DFT results

trigonal Cd2P2Se6 (space group P-31m)
functional: rev-vdW-DF2
volume: 25 Å³ per atom

SrYB4 (space group P6/mmm)
functional: r2SCAN, from the optical spectrum
plasma energy of the free electrons: 3.69 eV

monoclinic Na2Zr5Se8 (space group C2/m)
functional: DFT (r2SCAN)
width of the clear window above the lowest plasmon: 0.00 eV
width of the hyperbolic range of photon energy: 0.00 eV
chroma C*: 12
lightness L*: 48
redness a*: 2
yellowness b*: -12

anti-K2NiF4-type Ba4As2O
functional: r2SCAN+rVV10
hole mass in the heaviest direction: 1.97 mₑ
holes' distance to the next band at their edge: 0.00 eV
electrons' least distance to the next band, among the states near their edge: 0.51 eV
holes' least distance to the next band, among the states near their edge: 0.00 eV
distance from the electrons' edge to the other spin's: 0.00 eV
distance from the holes' edge to the other spin's: 0.00 eV

trigonal SbTe2 (space group P-3m1)
functional: r2SCAN+rVV10, from the Fermi surface
mean plasma frequency: 5.02 eV

chalcopyrite In0.5Ga0.5P
functional: r2SCAN with spin-orbit coupling
band gap with spin-orbit coupling in r2SCAN: 1.64 eV
experiment: In0.5Ga0.5P (alloy, F-43m): band gap 1.9 eV (295 K)

tetragonal SrPtN (space group P4/mmm)
functional: DFT (r2SCAN)
energy of formation: -0.8 eV per atom

cubic LiSc2Ir (space group Fm-3m)
functional: PBEsol with the coupling to phonons
Sommerfeld coefficient γ: 7.01 mJ/(mol K²)

orthorhombic NaCaBi (space group Pnma), temperature: 300
functional: Boltzmann equation in PET-MAD (on a structure that the potential relaxed and DFT didn't)
free path beyond which half of the heat is carried at 300 K by the Boltzmann equation in a learned potential: 11.4 nm

monoclinic Na3(SH)(SeH)2 (space group Cm)
functional: hybrid DFT (HSE06)
calculated band gap: 3.8 eV

hexagonal LiSrP (space group P63/mmc)
functional: hybrid DFT (HSE06)
calculated band gap: 2.1 eV

Cs2Li3I5 (space group C2/m)
functional: r2SCAN+rVV10
volume: 38 Å³ per atom

orthorhombic MgS2 (space group Ibam)
functional: r2SCAN+D3
net moment: 0.0 μB per atom

tetragonal Cd2SbI (space group I-42d), carriers: electrons
functional: full matrix elements in PBEsol, on HSE06's bands
electron mobility from full matrix elements: 730 cm²/(V s)

HoCuAl2 (space group Cmcm)
functional: DFT (r2SCAN)
phonon-limited resistivity at 300 K along the best direction in r2SCAN: 24.51 μΩ cm
ratio of the highest to the lowest resistivity by direction in r2SCAN: 1.82
phonon-limited resistivity at 77 K by Ziman's formula in r2SCAN: 5.00 μΩ cm
rise of the phonon-limited resistivity with temperature at 300 K in r2SCAN: 0.366 % per K
Drude lifetime of the electrons at 300 K in r2SCAN: 15.2 fs
plasma energy in r2SCAN: 3.20 eV

tetragonal ZrTa (space group P4/nmm)
functional: PBEsol, Reuss's bound at 300 K
Reuss bulk modulus at 300 K by PBEsol: 126 GPa

rhombohedral Pd7Be (space group R3)
functional: DFT (r2SCAN)
remark: the magnetic order is undecided
largest atomic moment: 0.21 μB
magnetisation: 0.10 T
size of the spin polarisation at Fermi level: 32 %
lead of parallel spins over the best other order: 1.3 meV per magnetic atom

CrSeBr (space group Pmmn)
functional: DFT (r2SCAN)
density: 4.64 g/cm³
energy above competing phases: -8 meV/atom
cohesive energy: 3.40 eV/atom

orthorhombic Na2MgO2 (space group Pnma)
functional: hybrid DFT (HSE06)
calculated least direct gap: 3.75 eV

orthorhombic Cs2S2 (space group Immm)
functional: DFT (r2SCAN)
calculated least direct gap: 2.23 eV

MgTl (space group R-3m)
functional: PBEsol, Reuss's bound at 300 K
Reuss bulk modulus at 300 K by PBEsol: 35 GPa

cubic BaPdSb3 (space group Pm-3m), wavelength: 532, thickness: 10
functional: DFT (PBEsol)
least plasma energy over polarisations: 5.08 eV
reflectance at 532 nm: 54 %
plasmonic quality −ε1/ε2 at 532 nm: 0.55
lightness L*: 81
redness a*: 5
yellowness b*: 16

Nb2Sb3S4Cl (space group P-6m2)
functional: DFT (r2SCAN)
width of the hyperbolic range of photon energy: 0.77 eV
chroma C*: 3
lightness L*: 78
redness a*: 0.00
yellowness b*: 3
least plasma energy over polarisations: 0.69 eV

tetragonal KAuTe2 (space group P4/mbm)
functional: an optimally tuned hybrid (PBE-based)
tuned share of exact exchange at short range: 24.6 %
spread of the Wannier function that it's tuned on: 3.54 Å²

hexagonal Hf2InB (space group P63/mmc)
functional: DFT (r2SCAN)
density: 10.55 g/cm³
energy above competing phases: 52 meV/atom
cohesive energy: 5.84 eV/atom
states at Fermi level: 0.48 per eV per atom

AlO(OH) (space group Cmc21)
functional: r2SCAN+rVV10
energy of formation: -2.5 eV per atom
experiment: formation enthalpy -995.3 kJ/mol (powder, high-temperature oxide-melt calorimetry)

tetragonal Mg3Sn (space group I4/mmm), wavelength: 250, thickness: 10
functional: PBE, from the optical spectrum
plasma energy of the free electrons: 6.10 eV

tetragonal Ti5GaSb2 (space group I4/mcm)
functional: DFT (r2SCAN)
calculated band gap: 0.0 eV

CuAlTe2 (space group I-42d)
functional: DD-r2SCANH with spin-orbit coupling
excess of the least direct gap over the band gap by DD-r2SCANH: 0.00 eV

Sr2AsCl (space group I41/amd)
functional: DFT (r2SCAN)
volume: 31 Å³ per atom

monoclinic ordered Ge0.5Si2.5P2 (space group C2/m), temperature: 300
functional: Boltzmann equation in r2SCAN
mean lattice thermal conductivity at 300 K by the Boltzmann equation in r2SCAN: 33.96 W/(m K)

NaLi4CuN2 (space group Immm)
functional: DFT (r2SCAN)
calculated least direct gap: 1.27 eV